HSE predicts that a thin film exposing the (101) face of Nb₂Ta₅ (~10 Å thick ({710} of the parent cubic lattice), outermost Ta replaced by Ti) has a density of states within about 0.2 eV of the Fermi energy of 0.844 states/eV per atom.

DFT-LDA predicts that the HfS (110) surface (No. 109) (11.9 Å thick film) has a work function φ of 3.28 eV.

HSE gives the (11-20) surface of LaGa2Ge2 (P-3m1) (6.6 Å film) (remark: doubtful: it includes the strain energy of another functional's geometry) a specific surface energy of 0.76 J m-2.

PBEsol+SOC gives GaNiFeMn (No. 216) a net magnetic moment μ of 1.00 μ_B/atom. In the lab, it shows a saturation moment per atom of 0.8625 μB (5 K, SQUID magnetometry).

SevenNet-0+D3(BJ) (machine-learned potential) predicts that Ba_Ca (site 2 of 2) in two-layer pseudowollastonite (CaSiO₃) (No. 15) (1 out of 6) has a substitution energy of 0.62 eV.

GGA-PBEsol predicts that MnO (No. 189) has a net magnetic moment μ of 1.63 μ_B/atom.

GGA-PBEsol predicts that Cs₂Se₃ (No. 36) has a mean atomic volume of 36.0 Å3/atom. When it is measured, the volume is 37.86 Å³/atom (diffraction).

GGA-PBEsol gives F substituting for O in La9Al3O2 (P-3m1) (1 in 4) a substitution energy of 0.90 eV.

HSE03 predicts that CoIrGe₄ (No. 123) has a density of states within about 0.4 eV of the Fermi energy of 0.318 states/eV per atom.

r²SCAN gives K substituting for Ti in C54-TiSi2 (12.5% K) a length of lattice vector a of 4.804 Å, a b-axis length of 8.507 Å, a cell length c of 8.833 Å, an average nearest-neighbor distance at the 10-coordinate dopant site of 2.960 Å and a relative change in volume per atom of 7.751 %.

r²SCAN gives Sb_Te in GaHg₂CsTe₄ (No. 23) (1 out of 16) a length of lattice vector a of 7.187 Å, a b-axis length of 9.120 Å, a cell length c of 9.631 Å, an average nearest-neighbor distance at the 2-coordinate dopant site of 2.694 Å and a relative change in volume per atom of -1.727 %.

r2SCAN+SOC predicts that neutral Laᵢ in Sn₃Pd₂IrLa₃ (No. 189) (simulation box of 27 atoms) has a density of states within about 0.4 eV of the Fermi energy of 0.438 states/eV per atom.

HSE predicts that neutral v_Al (12-fold site) in Al₅PdY (No. 123) (28-atom supercell, elemental reference states) (remark: doubtful: it includes the strain energy of another functional's geometry) has an energy of formation of 1.61 eV.

r²SCAN predicts that Mn_Pt in NiAs-type SnPt (No. 194) (Mn doping level: 6.25%) has a density of states within about 0.4 eV of the Fermi energy of 0.383 states/eV per atom, a spin polarization around the Fermi energy of -5.09 %, a net spin magnetization integrated over the cell of 3.239 μ_B and a highest spin moment of any atom of 3.682 μ_B.

r²SCAN gives Si_Al in AlCo₄Ti₃ (No. 123) (1 out of 4) a density of states within about 0.4 eV of the Fermi energy of 0.406 states/eV per atom, a spin polarization around the Fermi energy of 81.05 %, a net spin magnetization integrated over the cell of 12.75 μ_B and a highest spin moment of any atom of 1.234 μ_B.

r2SCAN+SOC predicts that As_Sb in CuAgSb (No. 129) (1 out of 8) has a density of states within about 0.4 eV of the Fermi energy of 0.308 states/eV per atom.

HSE03 gives the (100) surface of Ta3Ge2 (P4/mbm) (6.8 Å film) a theoretical bandgap of 0.00 eV.

HSE gives Mo (Im-3m) a density of states within about 0.4 eV of the Fermi energy of 0.477 states/eV per atom.

optPBE-vdW gives Sb substituting for Se (2-fold site) in PbSe3 (Pnma) (1 in 24) a net spin magnetization integrated over the cell of 0.926 μ_B and a highest spin moment of any atom of 0.180 μ_B.

rMS-RPBEl predicts that BiGdO₃ (No. 8) has a highest spin moment of any atom of 6.809 μ_B.

HSE predicts that P_Fe in FeLa₂LiO₆ (No. 148) (1 out of 4) (remark: not the ground state) has a substitution energy of -4.38 eV.

r2SCAN+D3(BJ) gives Si_In in Bi2Te3-type In₂Te₃ (1 out of 14) (remark: doubtful: it includes the strain energy of another functional's geometry) a substitution energy of 1.12 eV.

PET-OMat-S (machine-learned potential) predicts that Sc3GeS2 (P-3m1) has a mean atomic volume of 18.9 Å3/atom.

r²SCAN predicts that a nanosheet of ordered InTe₀.₁₂₅S₀.₂₅Se₀.₆₂₅ has a length of lattice vector a of 4.040 Å, a b-axis length of 13.94 Å and a height difference Δz between the highest and lowest atoms of 5.644 Å.

HSE predicts that Al₂LaCaSi₂ (No. 12) has a mean atomic volume of 22.6 Å3/atom.

HSEsol gives ordered Sb₈Te₂.₅Se₀.₅ (No. 10) a theoretical bandgap of 0.00 eV.

GGA-PBEsol gives a neutral Ag vacancy (site 3 of 5) in Ag12Zn3Ga (P4/mmm) (32-atom cell, from the pure elements) an energy of formation of 0.77 eV.

SevenNet-l3i5 (machine-learned potential) predicts that neutral Br_Bi in Bi₂PrO₄Br (No. 123) (32-atom supercell, elemental reference states) has an energy of formation of 7.13 eV.

GGA-PBEsol gives the Al₄CuPt (001) surface (No. 12) (21.1 Å thick film) a work function φ of 4.52 eV.

r²SCAN predicts that the VNbSb₄ (010) surface (No. 8) (7.2 Å thick film) has a mean nearest-neighbour distance of 2.734 Å, a vertical distance between the film's topmost and bottommost nuclei of 5.787 Å and a shortest interatomic distance d_min of 2.621 Å.

BLYP predicts that the GaPd₂Mg (110) surface (No. 225) (8.7 Å thick film) has a theoretical bandgap of 0.00 eV.

GGA-PBEsol gives Lu₂Ge₂O₇ (No. 12) a bulk modulus K of 137 GPa.